Within DFT (PBEsol), Ge2BiSbTe5 (P1, no. 1) is found to have an enthalpy of formation of -0.08 eV per atom.
Within r2SCAN meta-GGA, Lu2Ni8ZnAu (P-4m2, no. 115) is found to have a cell volume per atom of 13.2 A^3/atom.
Within HSE06 hybrid DFT, Pt5O8 (F-43m, no. 216) (in the unit cell of Ni5O8) is found to have a calculated minimum direct energy gap of 0.570 eV.
TiW2CrN4 (P3m1, no. 156) (P3m1 site ordering, fraction of unlike pairs = 9%) was studied in r2SCAN meta-GGA, where its unit-cell parameter a equals 2.838 Å, its lattice constant c equals 11.04 Å, its ρ_calc equals 11.29 g/cm3 and its avg. NN distance r_NN equals 2.115 Å.
In3Y4BN8 (P3m1) was studied in SevenNet-l3i5 (machine-learned potential), where its cell volume per atom equals 16.3 A^3/atom.
Experimentally, unstrained BeSiN2 (Pna21) has a volume of 8.36 Å³/atom (diffraction). Within PET-MAD-S 1.6 (machine-learned potential), wurtzite-derived BeSiN2 ((010) in-plane biaxial strain of -0.5%) is found to have a cell volume per atom of 8.2 A^3/atom.
Within SCAN+rVV10, PbMgS2 (I-42d, no. 122) is found to have an enthalpy of formation of -1.00 eV per atom.
Experimentally, C4H5NO3 (P212121) at ambient pressure has a volume of 9.60 Å³/atom (295 K, diffraction). C4H5NO3 (P212121) (at 4 GPa) was studied in r2SCAN+rVV10, where its cell volume per atom equals 7.5 A^3/atom.
Within DFT (PBEsol), BaLuCuFeO5 (P4mm, no. 99) (remark: not the ground state) is found to have a net magnetic moment μ of 0.48 μ_B/atom.
TaNb2MoW12 (Fmmm) (at 4 GPa) was studied in DFT (PBEsol), where its cell volume per atom equals 15.7 A^3/atom.
MnMoS4Cl (P4/nmm, no. 129) was studied in r2SCAN+rVV10, where its lowest zone-center optical phonon frequency (negative if imaginary) equals -74.54 1/cm.
Within SOGGA, Mg2ZnAl (P63/mmc, no. 194) is found to have a cell volume per atom of 18.7 A^3/atom.
Within HSE06 hybrid DFT, SrMgSCl2 (P2/m, no. 10) is found to have an electron band mass of 0.36 m0.
Experimentally, Sb2S3 (Pnma) at ambient pressure has a smallest direct gap of 1.72 eV (single crystal, direct, optical absorption). Within r2SCAN meta-GGA, Sb2S3 (R-3c) (at 0.5 GPa) is found to have a calculated minimum direct energy gap of 1.164 eV.
Within HSE06+D3, N2O (Pnma, no. 62) (under 6 GPa) is found to have a cell volume per atom of 11.6 A^3/atom.
Within LAK, TiPtNiCd (I-4m2, no. 119) is found to have a calculated E_g of 0.00 eV.
K2Li2TiSe4 (C222, no. 21) was studied in SevenNet-l3i5+D3(BJ) (machine-learned potential), where its enthalpy of formation equals -1.29 eV per atom.
Fe3Ni2 (R-3m, no. 166) was studied in r2SCAN meta-GGA, where its ρ_calc equals 8.277 g/cm3, its avg. NN distance r_NN equals 2.490 Å, its unit-cell parameter a equals 2.527 Å, its lattice constant c equals 31.01 Å and its ⟨d_NN⟩ (Fe site, 12-fold coordination) equals 2.542 Å.
Within Hartree-Fock, Ba2CdSe2F2 (P-4m2, no. 115) (+3.6% shear deformation between [100] and [001]) is found to have an E_onset (α = 10 μm⁻¹) of 9.714 eV, a R(589 nm) of 6.859 %, a n(589 nm) of 1.710, a k (589 nm) of 0.000, a n(193 nm) of 1.848 and a k (193 nm) of 0.000.
MoAu5 (Cmmm, no. 65) (in the unit cell of MoRh5) was studied in optB86b-vdW, where its DOS within ~0.2 eV of E_F equals 0.943 states/eV per atom, its spin polarisation of the electronic states near the Fermi level equals 1.60 % and its largest local spin magnetic moment μ_spin equals 0.594 μB.
Within DFT (PBEsol), Hf4PtPd (P4/mmm) (-1.5% biaxial strain in the (001) plane) is found to have a cell volume per atom of 18.6 A^3/atom.
Co4AgRu5 (P4/mmm, no. 123) was studied in r2SCAN meta-GGA (remark: doubtful), where its lowest zone-center optical phonon frequency (negative if imaginary) equals 59.07 1/cm.
Within r2SCAN meta-GGA, Y3Tl (Pm-3m, no. 221) is found to have a cell volume per atom of 28.7 A^3/atom.
Within HSE06 hybrid DFT, La3Hg3Sb4 (I-43d) is found to have a calculated E_g of 0.00 eV.